Calculations on LaB4C4 in P-6m2 with r2SCAN yield a V/N of 13.0 Å³ per atom.
With rVV10, we obtain for PtSe6SnV in No. 8 (AFM, alternating (110) planes) a V/N of 23.4 Å³ per atom.
Calculations on PdPt3Se8 in No. 12 with r2SCAN+D3(BJ) yield a V/N of 22.4 Å³ per atom.
With HSE06, we obtain for Au8GaZn2 in No. 12 a V/N of 16.8 Å³ per atom.
Calculations on HgLuPb in No. 194 with PBEsol (remark: doubtful: the cell's symmetry or starting geometry may have kept it from a lower structure) yield a V/N of 24.6 Å³ per atom.
With PBEsol, we obtain for AsC2SbSc4 in No. 187 (biaxial ε∥ = +1%, (11-20) plane) a V/N of 16.9 Å³ per atom.
Calculations on CrPt12Zn3 in P4/mmm (-0.5% biaxial strain in the (001) plane) with PET-OMat-S (machine-learned potential) yield a V/N of 14.9 Å³ per atom.
With PET-MAD-S 1.6 (machine-learned potential), we obtain for BaBi2HfO6 in No. 146 a V/N of 16.3 Å³ per atom.
In experiments on ErRbS2 (R-3m) at ambient pressure, the volume is 26.67 Å³/atom (293 K, diffraction). Calculations on ErRbS2 in No. 166 (at 4 GPa) with MACE-MPA-0+D3(BJ) (machine-learned potential) yield a V/N of 24.3 Å³ per atom.
With PET-OMAD-S (machine-learned potential), we obtain for MgPb3Se2Te2 in No. 35 a V/N of 30.3 Å³ per atom.
Calculations on ordered Mg0.6Hg0.2Zn0.2S in No. 160 (biaxial ε∥ = +1.5%, (11-20) plane) with r2SCAN yield a V/N of 23.0 Å³ per atom.
With EAM (force field), we obtain for Co7Ti2 in No. 69 a V/N of 12.6 Å³ per atom.
With PET-MAD-S 1.6+D3(BJ) (machine-learned potential), we obtain for CdSe4Te2Zn5 in No. 157 a V/N of 25.1 Å³ per atom.
Calculations on ZnTi2O4 in Fd-3m with PBEsol yield a V/N of 10.7 Å³ per atom.
With r2SCAN, we obtain for Na2WBr6 in Fm-3m a V/N of 29.7 Å³ per atom.
Calculations on Ti4Cu3 in I4/mmm with r2SCAN yield a V/N of 14.6 Å³ per atom.
With WC, we obtain for ordered Cd0.5Mg0.5S in No. 122 a V/N of 24.0 Å³ per atom.
With r2SCAN, we obtain for HfTi5Fe4Cu2 in I4/mmm a V/N of 13.7 Å³ per atom.
With PBEsol, we obtain for CaPbC2O6 in R-3 a V/N of 13.3 Å³ per atom.
Experimentally, unstrained TiRuSi (Ima2) has a volume of 14.16 Å³/atom (diffraction). Calculations on TiRuSi in Pnma (+2% uniaxial strain along [010]) with PET-MAD-S 1.6 (machine-learned potential) yield a V/N of 14.5 Å³ per atom.
Calculations on Al5Co4Ni in No. 123 with PBEsol yield a V/N of 11.4 Å³ per atom.
Calculations on Fe3GaN in No. 63 (biaxial ε∥ = +1%, (001) plane) with PBEsol yield a V/N of 10.4 Å³ per atom.
With HSE06, we obtain for RhC6N6H3 in No. 162 (biaxial ε∥ = -1.2%, (0001) plane) a V/N of 13.7 Å³ per atom.
Calculations on AlHfNi in No. 189 (-1.2% [1-100] uniaxial strain) with PBEsol yield a V/N of 15.2 Å³ per atom.